First-principles data

formula, symmetry, case, functional, remark, result, expt.
tetragonal MnNbO4, I-4m2, "(100) surface plane, 7.9 Å thin film", DFT-PBE, -, electron affinity 5.7 eV, -
2H-SiC, P63mc, "(11-20) surface, 4.6 Å film, hydrogen-capped", DFT-PBE, -, ionization energy 5.5 eV, -
trigonal WVS2Se2, P3m1, "As atom occupying a S lattice site (next to 3 W), 25% As-doped", DFT (LDA), -, density of states within about 0.4 eV of the Fermi level 0.584 states/eV per atom; spin polarisation near the Fermi level -3.56 %; net spin moment of the cell 0.539 μB; largest spin moment on one atom 0.359 μB, -
hexagonal NaBeAs, P63/mmc, "Fe atom occupying a Be lattice site, 1 out of 8", MS2, doubtful: it includes the strain energy of another functional's geometry, substitution energy 1.7 eV, -
trigonal Al2InGa3N6, P31m, -, PET-MAD-S 1.6 (machine-learned potential), -, bulk modulus 186 GPa, -
GaAl2N3, P3m1, "neutral N vacancy (next to 4 Al), 24-atom cell", TASK, "doubtful: the moment doesn't fit the electron count, so bands are partly filled on this k-mesh", calculated widest gap near the Fermi level 2.496 eV; calculated gap between filled and empty levels 0.000 eV, "GaAl2N3 (alloy, P63mc): band gap 4.87 eV (film, optical transmittance and reflectance)"
orthorhombic Ru2Pt, Immm, "(010) surface plane, 7.6 Å thin film", BLYP, -, work function 4.5 eV, -
tetragonal ordered Ta0.5Nb0.5C, P4/mmm, "(110) surface plane, 4.4 Å thin film", DFT (LDA), -, surface energy 2.1 J/m², -
monoclinic AgPt3Au2, C2, -, DFT-PBEsol, -, density of states within about 0.4 eV of the Fermi level 0.805 states/eV per atom, -
tetragonal ZrV2H4, I41/a, -, optB86b-vdW, -, volume 8 Å³ per atom, -
SnF4, I4/mmm, "sheet, 2 layers", rev-vdW-DF2, -, cleavage energy 0.4 J/m², -
hexagonal V2WTa3C6, P-6, -, PET-OMAD-S (machine-learned potential), -, volume 11 Å³ per atom, -
W2S3Te, P3m1, "neutral W vacancy (next to 6 S), 24-atom cell, from the pure elements", rev-vdW-DF2, -, formation energy 5.9 eV, -
rhombohedral GeSb2Se2Te2, R3m, -, DFT (LDA), doubtful: the gap is so narrow that the bands may be inverted, electron effective mass 0.13 electron masses, -
ZnTe, -, "slab cut parallel to the (10-10) plane, thickness ≈ 7 Å, S substituted for the outermost Te", HSE06@PBE, -, calculated band gap 2.8 eV, -
4H-Ge, -, "(0001) surface plane, d_slab = 13.1 Å, hydrogen termination", DFT (LDA), doubtful: it includes the strain energy of another functional's geometry, surface energy relative to the bulk and H2 molecules 0.213 J/m², -